Computed values

PBEsol gives Li2F (space group P-3m1) a ΔHf of -2.0 eV per atom. PBE predicts that lanthanum gallate (LaGaO3) (space group P6_3/mmc, no. 194) has a ΔHf of -2.6 eV per atom. PBEsol predicts that LiTaO3 (space group Cmcm) has a ΔHf of -2.6 eV per atom. In experiments on LiTaO3 (rhombohedral, R3c), the formation enthalpy is -1416 kJ/mol (powder, 298 K, oxide melt solution calorimetry with thermochemical cycle). PET-OMAD-S+D3(BJ) (machine-learned potential) predicts that CdGeBr6 (space group R3, no. 146) has a ΔHf of -0.9 eV per atom. PBE predicts that intermetallic NiCu (space group Pm-3m, no. 221) has a ΔHf of 0.1 eV per atom. SevenNet-0+D3(BJ) (machine-learned potential) predicts that ZnCd3S3Se (space group P1, no. 1) (P1-ordered, unlike-pair fraction 42%) has a ΔHf of -0.7 eV per atom. PET-OMat-S (machine-learned potential) predicts that SnGeSb8Te14 (space group P2/m, no. 10) (remark: doubtful: it includes the strain energy of another functional's geometry) has a ΔHf of -0.1 eV per atom. PW91 predicts that HfMoO5 (hafnium molybdenum oxide) (space group Pm, no. 6) (remark: doubtful: it includes the strain energy of another functional's geometry) has a ΔHf of -2.5 eV per atom. PBE+D3(BJ) predicts that beta-silicon nitride (space group P6_3/m, no. 176) (initial symmetry P63/m) (remark: doubtful: it includes the strain energy of another functional's geometry) has a ΔHf of -1.2 eV per atom. In experiments on it, the formation enthalpy is -828 kJ/mol, or -1.226 eV/atom (powder, 298.15 K, fluorine combustion calorimetry). PBE predicts that ZrTiSi2 (zirconium titanium silicide) (space group Pmmn, no. 59) has a ΔHf of -0.6 eV per atom. PBEsol predicts that Os4CdB4Pb (space group Cmmm, no. 65) (remark: doubtful: it includes the strain energy of another functional's geometry) has a ΔHf of 0.3 eV per atom. PBEsol gives CdMg4Se5 (cadmium magnesium selenide) (space group I-4m2, no. 119) a ΔHf of -1.1 eV per atom.